Simulation summary

We ran PBE on the (010) surface of TlAgTe (#62) (4.9 Å thick film) and found that its calculated band gap is 0.53 eV.
When the (100) surface of Al4Ni3Pt (#65) (14.6 Å thick film) is calculated with PBEsol, the calculated band gap is 0.00 eV.
When a freestanding sheet of MoPBr (#160) (layer count 4) is calculated with PBE+D3(BJ), the calculated band gap is 0.00 eV.
We ran r²SCAN on a (101) film of SrFe2As2 (about 8 Å thick) (remark: doubtful) and found that its calculated band gap is 0.00 eV.
We ran PBEsol on the (110) surface of rock-salt NaCl (Fm-3m) (15.8 Å film) and found that its calculated band gap is 4.37 eV. In the lab, bulk NaCl (rocksalt, Fm-3m) shows a band gap of 8.4 eV (80 K, direct, Γ15(3/2)-Γ1 interband threshold, optical absorption).
When the (110) surface of CaCrO4 (I41/amd) (7.8 Å film) is calculated with B3LYP (remark: doubtful), the calculated band gap is 3.87 eV.
When a sheet of InGaS2 (P63mc) (3 layers) is calculated with HSE06@PBE, the calculated band gap is 1.94 eV.
When a (100) surface slab of Al2O3 (approx. thickness 12 Å, Ga instead of the outermost Al) is calculated with HSE06@PBE, the calculated band gap is 5.53 eV.
When a freestanding sheet of GeSb2Te4 (#160) (layer number N = 1) is calculated with r2SCAN+rVV10, the calculated band gap is 0.49 eV.
We ran r²SCAN on the (010) surface of β-V2Mn2O7 (#12) (4.3 Å thick film) and found that its calculated band gap is 0.97 eV. As measured, bulk V2Mn2O7 (beta, monoclinic thortveitite-like, C2/m) has a band gap of 1.75 eV (powder, UV-vis diffuse reflectance).
We ran PBEsol+D3 on the (11-20) surface of MgZnTe2 (R3m) (8.8 Å film) and found that its calculated band gap is 2.37 eV.
When Al2GaYO6 (#146) is calculated with PBEsol, the calculated band gap is 4.28 eV.
When the (100) surface of Nb3V (Pmma) (4.8 Å film) is calculated with PBEsol, the calculated band gap is 0.00 eV.
When the (10-10) surface of wurtzite ZnS (P63mc) (13.0 Å film) is calculated with revPBE+D3, the calculated band gap is 2.60 eV. When bulk ZnS (2H, P63mc) is measured, the band gap is 3.91 eV (2 K, gap at Gamma).
We ran revTPSS on SnPb2Se3 (#164) (remark: doubtful: the gap is so narrow that the bands may be crossed or inverted) and found that its calculated band gap is 0.06 eV. When SnPb2Se3 (alloy, Fm-3m) is measured, the band gap is 0.1 eV (film, doped, 2 K, infrared Landau-level magneto-spectroscopy).
When NbCuO3 (#167) is calculated with PW91, the calculated band gap is 0.34 eV. In experiments on NbCuO3 (C2/m), the band gap is 2.0 eV (approximate value).